DFT-PBEsol run on SnIrCa (#129), +3% isotropic strain within the (001) plane finished: lowest q = 0 optical phonon frequency ν_opt (minus sign if imaginary) = 75.79 cm^-1
DFT-r2SCAN run on cubic Sr2Si (Fm-3m) finished: Poisson's ratio (Voigt–Reuss–Hill average) = 0.238, longitudinal acoustic velocity (polycrystalline average) = 4.342 km/s, isotropic aggregate VS = 2.546 km/s, Debye temperature derived from elastic moduli = 252.1 K
BLYP run on HfCo₂Si₂ (#139), -1.5% isotropic strain within the (100) plane finished: electronic density of states near the Fermi level (within about 0.2 eV) = 0.591 states/eV per atom, total energy per atom referenced to zero strain = 6.217 meV/atom, half-trace of the in-plane stress tensor (compression negative) = -4.820 GPa
r²SCAN+D3(BJ) run on LiSe (Immm) finished: electronic density of states near the Fermi level (within about 0.2 eV) = 0.267 states/eV per atom, ⟨vF⟩ = 8.457 10⁵ m/s
DFT (LDA) run on Ca₃BAsO₃ (#194) finished: theoretical band gap = 2.1 eV
DFT-r2SCAN run on Cu₂BeSiS₄ (#121), +3% biaxial strain in (100), no Poisson relaxation finished: lowest q = 0 optical phonon frequency ν_opt (minus sign if imaginary) = 99.26 cm^-1, ε∞ (isotropic average) = 6.504, direction-averaged n(0) = 2.550
DFT-HSE06 run on ScTeH (#187) (remark: without LO-TO splitting) finished: highest-frequency Γ mode without LO–TO splitting = 801 cm^-1
DFT-PBEsol run on aluminum arsenide, +1% isotropic strain within the (111) plane finished: lowest q = 0 optical phonon frequency ν_opt (minus sign if imaginary) = 346.3 cm^-1, ε∞ (isotropic average) = 9.651, direction-averaged n(0) = 3.107, birefringence (ne − no) = -0.021 [measured: unstrained AlAs (F-43m): electronic permittivity 8.16 (300 K), refractive index 2.95 (at 850 nm)]
r²SCAN+D3(BJ)-ATM run on Ba2CdTeO6 (R-3), +1.2% biaxial strain in the (0001) plane finished: theoretical smallest direct gap = 1.934 eV [measured: unstrained Ba2CdTeO6 (I4/m): band gap 3.3 eV (powder, diffuse reflectance)]
PET-MAD-S 1.6 (machine-learned potential) run on Ag₄CaP₂ (#65), -0.8% isotropic strain within the (001) plane (remark: without LO-TO splitting) finished: highest-frequency Γ mode without LO–TO splitting = 363 cm^-1
DFT-PBEsol run on Ag₃RbSe₂ (#164) finished: cell volume per atom = 30 Å³ per atom [measured: Ag3RbSe2 (C2/m): volume 24.75 Å³/atom (diffraction)]
MS1 run on In₂PtMg₆ (#189) (remark: doubtful) finished: electronic density of states near the Fermi level (within about 0.2 eV) = 0.319 states/eV per atom
optB86b-vdW run on lithium arsenate (#121) finished: me* = 0.61 m_e
MN15-L run on Ta3MoAu2 (Amm2) finished: electronic density of states near the Fermi level (within about 0.4 eV) = 0.634 states/eV per atom
PET-OMat-S (machine-learned potential) run on V3Ge2Sn (Imm2) (remark: doubtful: it relaxed to a cell whose proportions differ from the given one's by over 8%; without LO-TO splitting) finished: highest-frequency Γ mode without LO–TO splitting = 337 cm^-1
HISS run on Pt₅Mn (#65), -2% isotropic strain within the (010) plane finished: theoretical band gap = 0.0 eV
DFT (LDA) run on LaWN2 (P4/mmm) finished: electronic density of states near the Fermi level (within about 0.2 eV) = 0.342 states/eV per atom, ⟨vF⟩ = 6.550 10⁵ m/s
DFT (LDA) run on MoPd6Zn (P4/mmm) finished: electronic density of states near the Fermi level (within about 0.2 eV) = 0.576 states/eV per atom
DFT-PBEsol run on Y2ZnPt3 (R-3m) finished: bulk modulus B0 = 155 GPa
DFT-HSE06 run on Pd₂TiSc (#123) finished: theoretical band gap = 0.0 eV
DFT-PBEsol run on Ti4Mo (C2/m) (remark: without LO-TO splitting) finished: highest-frequency Γ mode without LO–TO splitting = 236 cm^-1
r²SCAN-L run on GaRhLa (#38) finished: theoretical band gap = 0.0 eV
r²SCAN+SOC run on Co₂TaMg (#123) finished: electronic density of states near the Fermi level (within about 0.2 eV) = 0.468 states/eV per atom, maximum local spin moment = 0.997 μ_B, maximum absolute local orbital moment = 0.036 μ_B
DFT-r2SCAN run on L12 Pt₃Zn (#221) finished: mass density = 18.28 g cm⁻³, ⟨dNN⟩ = 2.755 Å, unit-cell parameter a = 3.896 Å, mean bond length between the Zn site and its 12 nearest neighbours = 2.755 Å [measured: a = 3.89 Å (L1_2, stable below about 800 C)]
DFT-r2SCAN run on B₂PAs (#115), shear strain of +3% between the [100] and [001] directions finished: ⟨dNN⟩ = 1.986 Å, shortest As–neighbor distance in the first coordination shell = 2.034 Å, longest As bond length in the first coordination shell = 2.072 Å
DFT-HSE06 run on Ba₄Si₂Se₃S₅ (#1) (remark: doubtful: it includes the strain energy of another functional's geometry) finished: alloy formation enthalpy from the P21/m parent compounds Ba₂SiSe₄ and Ba₂SiS₄ = 19.95 meV/atom
DFT (LDA) run on SnPbSe₂ (#123) (remark: without LO-TO splitting) finished: highest-frequency Γ mode without LO–TO splitting = 107 cm^-1
PET-OMAD-S (machine-learned potential) run on GaIn₃Sc₃N₇ (#160) finished: E_form = -0.8 eV atom⁻¹
DFT-PBEsol run on PtAg₅ (#47) finished: Debye temperature derived from elastic moduli = 240.8 K
LDA (VWN) run on SrKI₃ (#63), under an applied pressure of 2 GPa finished: theoretical band gap = 3.4 eV
DFT-r2SCAN run on NbNaO₂ (#160) finished: unit-cell parameter a = 2.949 Å, lattice parameter c = 17.51 Å, mass density = 5.586 g cm⁻³, ⟨dNN⟩ = 2.188 Å, avg. distance from Na to its 6 NNs = 2.343 Å
HSE12s run on InCuSc (#216), keeping the ScZnIn lattice finished: electronic density of states near the Fermi level (within about 0.2 eV) = 0.879 states/eV per atom, ⟨vF⟩ = 3.608 10⁵ m/s